hexagonal ordered MoS0.5Se1.5 (P-6m2), biaxially strained by -1.5% in the (0001) plane by GFN1-xTB (tight binding) (remark: doubtful: it relaxed to a cell whose proportions differ from the given one's by over 8%) -> hole conductivity effective mass (directional harmonic mean) 1.549 m0, elastic strain energy 4.561 meV/atom, half-trace of the in-plane stress tensor (compression negative) -2.531 GPa
AuAg2Bi2 (Cmce), +1.2% biaxial strain in the (100) plane by DFT-r2SCAN -> atomic volume 24 Å³ per atom
GeSiP2 (Cm), +4.5% biaxial strain in the (010) plane, other dimensions held by DFT-PBEsol -> mean nearest-neighbor separation 2.399 angstrom, distance from silicon to the closest atom in its first coordination shell 2.367 angstrom, longest Si–neighbour distance in the first coordination sphere 2.481 angstrom
orthorhombic BaO6SrZr2 (Amm2) by rigid-ion Morse (force field) (remark: doubtful) -> isotropic shear modulus μ (Hill approximation) 101.7 GPa, E_Hill 257.0 GPa, c11 387.0 GPa, c12 78.61 GPa, c13 77.21 GPa, c33 387.8 GPa
cubic CFe3Ti3 (Fd-3m) by DFT-PBE -> maximum atom-resolved spin moment 1.630 μB
Y6ScAlN8 (C2/m), -3% uniaxial strain along [001] by SevenNet-0 (machine-learned potential) -> elastic strain energy 7.895 meV/atom, uniaxial normal stress (compression negative) -6.253 GPa
Cu2Ga2S3Se (C2) by MS2 (remark: doubtful: it includes the strain energy of another functional's geometry) -> ΔHf -0.5 eV atom⁻¹
W2MoCo (Fm-3m), +1.6% uniaxial strain along [111], other dimensions held by DFT-PBEsol -> magnetization M 0.4 Bohr magnetons per atom
TiO2 (Fd-3m), -2.25% biaxial strain in the (110) plane by PBE0 -> calculated minimum direct band gap 5.697 eV [experiment: unstrained TiO2 (anatase, I41/amd): smallest direct gap = 3.5 eV]
B20 cobalt monosilicide (P213), biaxially strained by +0.8% in the (111) plane by DFT-PBEsol -> lowest zone-center optical phonon frequency (negative if imaginary) 196.4 1/cm
monoclinic BMo2PW2 (P21) by DFT-r2SCAN -> atomic volume 14 Å³ per atom
ordered W0.5Mo0.5Se2, isolated sheet by DFT-PBEsol -> electron affinity 3.8 eV
Pb4SSeTe2 (C2/m) by DFT-PBE -> ΔHf -0.5 eV atom⁻¹
trigonal ordered Si0.5Ge0.25Sn0.25 (P3m1), +3% uniaxial deformation along [11-20] by DFT (LDA) -> unit-cell edge length a 4.032 angstrom, length of lattice vector c 13.28 angstrom, crystal density 4.309 g/cc, mean nearest-neighbor separation 2.427 angstrom, distance from germanium to the closest atom in its first coordination shell 2.372 angstrom, longest Ge–neighbour distance in the first coordination sphere 2.632 angstrom
tetragonal Hf2N2OTi (I4/mmm) by DFT-PBE -> atomic volume 11 Å³ per atom
monoclinic Ge2N8Si3Sn (Pm), at a pressure of 10 GPa by DFT-r2SCAN -> ε(0) 10
trigonal Cd3HgS6Zn2 (P3m1) by DFT (LDA) -> hole conductivity effective mass (directional harmonic mean) 0.269 m0
monoclinic CaCdO6Zn4 (Cm) by DFT-r2SCAN -> calculated Eg 1.3 eV
trigonal Ca2Cl6Pb (P-3m1) by LAK -> electron effective mass 0.83 m0
tetragonal B2V3 (P4/mbm) by DFT-r2SCAN -> atomic volume 10 Å³ per atom [experiment: volume = 10.02 Å³/atom (diffraction)]
GaB3N2P2 (Pmm2) by rVV10 -> ΔHf -0.1 eV atom⁻¹
SnSi7C8 (R3m) by PET-OMAD-S (machine-learned potential) -> ΔHf -0.1 eV atom⁻¹
orthorhombic Pb2ZrTiO6 (PZT 50/50) (Imm2), shear strain of +2.25% between the [001] and [010] directions by DFT-PBE -> hole conductivity effective mass (directional harmonic mean) 0.544 m0
ReO3-type aluminium fluoride, biaxially strained by -1% in the (001) plane by DFT (LDA) -> calculated Eg 7.7 eV [experiment: unstrained AlF3 (R-3c): band gap = 11.0 eV (approximate value)]